{"formula": "Ge9Si", "sg": "R3m", "case": "-0.5% biaxial strain in the (0001) plane", "xc": "GFN1-xTB (tight binding)", "remark": "doubtful: the gap is so narrow that the bands may be crossed or inverted", "calculated direct band gap [eV]": 0.059}
{"formula": "tetragonal ZrO₂", "case": "+2% biaxial strain in the (110) plane", "xc": "PBEsol", "average volume per atom [Å³/atom]": 11.4, "observed": "unstrained ZrO2 (P42/nmc): volume 11.16 Å³/atom (diffraction)"}
{"formula": "ordered AlTe₀.₅Se₀.₂₅S₀.₂₅", "sg": "P3m1", "xc": "PBE+D3(BJ)", "direction-averaged hole mass m_h (harmonic mean) [m0]": 0.386}
{"formula": "ordered Ba₀.₅Sr₀.₅TiO₃", "sg": "Pmm2", "xc": "SCAN", "CBM effective mass [m0]": 0.70}
{"formula": "Li2PbGeSe4", "sg": "I-4", "xc": "PBEsol", "formation enthalpy [eV atom⁻¹]": -0.62}
{"formula": "ordered NiGe₀.₁₂₅Si₀.₈₇₅", "sg": "Cm", "case": "-0.8% biaxial strain in the (001) plane", "xc": "PBEsol", "mean density of states in a window of roughly ±0.4 eV centred on E_F [states/eV per atom]": 0.274, "half-trace of the in-plane stress tensor (compression negative) [GPa]": -2.265}
{"formula": "Pb3GeSe4", "sg": "Pm-3m", "xc": "PET-MAD-S 1.6 (machine-learned potential)", "K_0 [GPa]": 50}
{"formula": "Cd3HgO4", "sg": "P4/mmm", "case": "on the lattice of MnCd3O4", "xc": "revPBE", "mean density of states in a window of roughly ±0.4 eV centred on E_F [states/eV per atom]": 0.079}